Within PBE+U, Mg9GdPb4 (I4/mcm) is found to have a formation energy of 0.01 eV per atom.

Within PET-OMat-S (machine-learned potential), Ir2Ag3Cu11 (P3m1, No. 156) (remark: without LO-TO splitting) is found to have a highest-frequency Γ mode without LO–TO splitting of 247 cm-1.

When KCl (Fm-3m) is measured, the highest zone-centre phonon is 145.4 cm⁻¹. Within DFT-PBEsol, rock-salt KCl (remark: without LO-TO splitting) is found to have a highest-frequency Γ mode without LO–TO splitting of 141 cm-1.

Within DFT-r2SCAN, In6P5As (C222) (-2.4% biaxial strain in the (001) plane) is found to have a total energy per atom referenced to zero strain of 8.962 meV/atom and an average in-plane stress (tensile positive) of -2.345 GPa.

MgCdSSe (P3m1) (-1.2% biaxial strain in the (10-10) plane) was studied in DFT-PBE (remark: without LO-TO splitting), where its highest-frequency Γ mode without LO–TO splitting equals 299 cm-1.

Within SevenNet-0 (machine-learned potential), Mg2HfSnO6 (R3, No. 146) is found to have a mean atomic volume of 11.6 A^3/atom.

Within MACE-MPA-0 (machine-learned potential), KNaO (F-43m, No. 216) is found to have a lowest Γ-point phonon frequency excluding acoustic modes (imaginary reported as negative) of 160.4 cm-1.

Within SevenNet-0+D3(BJ) (machine-learned potential), MgCd2ZnO4 (P3m1, No. 156) is found to have a Hill-averaged shear modulus G_H of 25.38 GPa, a polycrystalline Young's modulus (Hill) of 70.63 GPa, an elastic tensor component C11 of 136.8 GPa, an elastic tensor component C12 of 86.47 GPa, an elastic tensor component C13 of 88.57 GPa and an elastic tensor component C33 of 183.0 GPa.